Relaxed structures from a DFT study of interstitial Cl in CeO2 (Fm-3m)

They can include metastable forms and reference structures, such as a clean host or a free molecule. Learned potentials proposed many of the starting structures, and made any amorphous part.

A periodic cell (Ce20ClO40, charge +1), relaxed in r2SCAN with forces of up to 0.33 eV/Å left:
61
Lattice="-2.7188 5.4377 8.1565 8.1565 5.4377 2.7188 -8.1565 5.4377 -2.7188" pbc="T T T"
O -4.148 4.066 -1.367
O -6.631 6.704 -1.256
Ce -2.804 2.779 -0.074
Ce -5.425 5.425 0.02
Ce -2.707 8.196 0.026
Ce -0.085 5.588 0.087
O -1.167 1.565 1.17
O 1.331 9.48 1.346
O -4.114 4.058 1.351
O -1.452 4.264 1.442
O -6.82 6.831 1.402
O -4.087 6.812 1.351
O 1.307 6.835 1.366
O 4.03 6.807 1.364
O -1.376 6.924 1.379
O -4.068 9.541 1.363
O -1.35 9.638 1.41
O 1.475 4.182 1.534
Ce -2.746 5.444 2.719
Ce 2.742 5.47 2.745
Ce -5.44 8.161 2.716
Ce -2.73 10.868 2.743
Ce 0.055 2.797 2.796
Ce 0.003 8.19 2.755
O -4.111 6.765 4.021
O -4.05 9.478 4.018
O -1.333 12.235 3.993
O -1.353 4.06 4.105
O 1.373 4.094 4.136
O -1.386 6.807 4.051
O 1.387 6.833 4.096
O 4.173 6.819 4.085
O -9.507 9.387 4.076
O -6.79 9.497 4.094
O 1.343 9.546 4.094
O -4.049 12.204 4.074
O -1.373 9.519 4.2
Ce -2.804 8.057 5.312
Ce 0.018 5.415 5.44
Ce 2.719 8.153 5.441
Ce -5.434 10.86 5.419
Ce 0.035 10.91 5.405
Ce -2.721 13.563 5.422
O -4.187 6.697 6.638
O -1.263 6.604 6.711
O -4.236 9.6 6.681
O 1.409 6.804 6.827
O 1.24 9.489 6.801
O 4.034 9.478 6.8
O -1.369 12.088 6.774
O -6.712 12.224 6.818
O 1.347 12.215 6.788
O -4.05 12.274 6.83
O -1.596 9.267 7.046
Cl -2.656 8.217 8.096
Ce 2.685 10.842 8.148
Ce -0.008 13.562 8.149
Ce -2.652 16.215 8.11
Ce 0.137 8.065 8.258
O 1.411 9.487 9.522
O 4.128 9.487 9.531

A periodic cell (Ce20ClO40, charge +3), relaxed in r2SCAN with forces of up to 0.30 eV/Å left:
61
Lattice="-2.7188 5.4377 8.1565 8.1565 5.4377 2.7188 -8.1565 5.4377 -2.7188" pbc="T T T"
Cl -5.446 5.449 -1.79
O -6.767 6.771 -1.45
Ce -2.72 2.707 0.033
Ce -0.086 5.459 0.026
Ce -2.718 8.212 0.03
Ce -5.466 5.465 0.609
O 1.32 4.091 1.342
O 1.319 6.829 1.341
O -1.337 9.521 1.327
O 1.399 9.585 1.263
O -1.388 4.092 1.385
O 4.044 4.075 1.355
O -1.39 6.825 1.385
O 4.044 6.845 1.352
O -6.857 6.864 1.45
O -4.063 9.545 1.353
O -4.066 4.065 1.462
O -4.065 6.859 1.465
Ce -0.03 2.783 2.738
Ce 2.702 5.461 2.725
Ce -0.033 8.133 2.739
Ce -2.688 10.898 2.679
Ce -2.676 5.459 2.811
Ce -5.451 8.267 2.776
O 6.814 6.835 4.044
O -9.554 9.515 4.034
O -1.352 4.096 4.079
O 1.352 4.109 4.068
O -4.1 6.827 4.115
O -1.352 6.821 4.08
O 1.35 6.812 4.067
O 4.091 6.814 4.072
O -6.781 9.53 4.067
O -1.377 9.522 4.052
O -4.054 9.558 4.072
O -4.054 12.239 4.069
O -1.376 12.269 4.051
O 1.299 9.495 4.164
Ce -2.747 8.164 5.439
Ce -5.317 10.901 5.377
Ce -2.747 13.629 5.437
Ce 0.006 5.459 5.453
Ce 2.704 8.092 5.493
Ce -0.125 10.893 5.451
O -6.889 9.6 6.71
O -6.881 12.194 6.716
O -4.134 6.814 6.802
O -1.398 6.837 6.756
O 1.374 6.826 6.786
O -4.154 9.525 6.807
O 4.056 9.531 6.833
O -1.43 9.561 6.789
O 1.307 9.555 6.797
O -1.428 12.228 6.785
O 1.309 12.236 6.796
O -4.148 12.271 6.806
Ce -0.038 8.309 8.074
Ce 2.679 10.896 8.14
Ce -0.039 13.477 8.068
O 4.024 9.544 9.519
Ce 5.321 10.899 10.766

A periodic cell (Ce20ClO40, charge +3), relaxed in r2SCAN with forces of up to 0.17 eV/Å left:
61
Lattice="-2.7188 5.4377 8.1565 8.1565 5.4377 2.7188 -8.1565 5.4377 -2.7188" pbc="T T T"
O -6.94 6.926 -1.46
O -4.125 4.117 -1.356
O -4.206 6.819 -1.347
Ce -2.88 2.799 -0.093
Ce -0.006 5.453 0.039
Ce -2.777 8.112 0.017
Ce -5.446 5.427 0.054
Cl 0.008 2.184 0.508
O -1.198 1.481 1.261
O -4.133 4.095 1.305
O 1.341 6.837 1.344
O -6.812 6.87 1.325
O -1.39 9.555 1.316
O 1.341 9.562 1.316
O -4.104 6.773 1.364
O -1.369 6.844 1.354
O -4.094 9.496 1.384
O -1.415 4.151 1.455
O 1.434 4.156 1.468
Ce -2.713 5.466 2.722
Ce 2.748 5.475 2.711
Ce 0.006 8.168 2.719
Ce -5.423 8.159 2.758
Ce -2.776 10.787 2.767
Ce 0.001 2.964 3.043
O -9.515 9.392 4.032
O -1.369 12.268 4.01
O -4.057 6.801 4.067
O -1.323 6.839 4.075
O 4.219 6.798 4.06
O 1.426 6.856 4.07
O -6.788 9.546 4.125
O -4.066 9.491 4.109
O -1.379 9.533 4.086
O 1.347 9.568 4.054
O -4.078 12.167 4.057
O -1.36 4.153 4.176
O 1.381 4.174 4.188
Ce -2.694 8.118 5.436
Ce 2.763 8.166 5.408
Ce -5.452 10.863 5.448
Ce -0.018 10.884 5.417
Ce -2.768 13.486 5.382
Ce 0.047 5.539 5.499
O -4.126 6.676 6.743
O 1.398 9.565 6.748
O -1.276 6.719 6.776
O 1.433 6.87 6.814
O -4.087 9.433 6.846
O -1.338 9.457 6.848
O 4.1 9.481 6.752
O -4.141 12.155 6.803
O -1.395 12.167 6.764
O 1.349 12.251 6.763
Ce -2.736 15.956 7.956
Ce 0.191 8.28 8.091
Ce 2.744 10.898 8.116
Ce -0.005 13.563 8.122
O 4.071 9.37 9.447
O 1.419 9.558 9.495
O 1.326 12.282 9.484

A periodic cell (Ce20ClO40, charge +2, atomic moments summing to 0.9 μB), relaxed in r2SCAN with forces of up to 0.18 eV/Å left:
61
Lattice="-2.7188 5.4377 8.1565 8.1565 5.4377 2.7188 -8.1565 5.4377 -2.7188" pbc="T T T"
O -6.794 6.81 -1.414
Ce -0.026 0.028 0.017
Ce -2.719 2.718 -0.003
Ce -5.413 5.406 -0.025
Ce -0.015 5.443 -0.001
Ce -2.716 8.157 -0.004
O -4.066 4.033 1.318
O -1.327 4.07 1.298
O 1.371 4.081 1.302
O -6.634 6.688 1.257
O -4.014 6.769 1.337
O -1.338 6.806 1.339
O 4.057 4.067 1.375
O 1.346 6.788 1.415
O 4.045 6.801 1.418
O -4.059 9.473 1.384
O -1.376 9.531 1.367
O 1.357 9.498 1.409
Ce 0.062 2.762 2.566
Ce -2.713 5.448 2.688
Ce 2.736 5.43 2.716
Ce -5.315 8.037 2.673
Cl -8.143 8.169 2.726
Ce -0.024 8.186 2.725
Ce -2.754 10.844 2.694
O -7.038 9.266 3.858
O 1.412 4.11 3.959
O -1.443 4.265 3.977
O -4.041 6.801 4.068
O 1.331 6.795 4.093
O 4.079 6.752 4.093
O -1.373 6.926 4.066
O -4.184 9.512 4.062
O 1.361 9.465 4.115
O -1.391 9.649 4.085
O -3.977 12.238 4.089
O 6.786 6.812 4.168
O -9.677 9.624 4.176
O -1.125 12.477 4.285
Ce -0.095 5.578 5.38
Ce 2.74 8.114 5.426
Ce -2.744 8.2 5.444
Ce 0.089 10.745 5.487
Ce -5.397 10.912 5.46
Ce -2.83 13.707 5.473
O -6.786 9.498 6.694
O 1.387 6.659 6.785
O -4.093 6.84 6.829
O -1.365 6.85 6.754
O 1.37 9.387 6.802
O -1.334 9.519 6.777
O 4.043 9.508 6.797
O -4.08 9.56 6.779
O -6.779 12.219 6.784
O -4.094 12.275 6.768
O 1.445 12.046 6.894
O -1.409 12.203 6.912
Ce 0.023 8.128 8.146
Ce 2.714 10.858 8.18
Ce -0.067 13.541 8.312
O 4.018 9.54 9.528
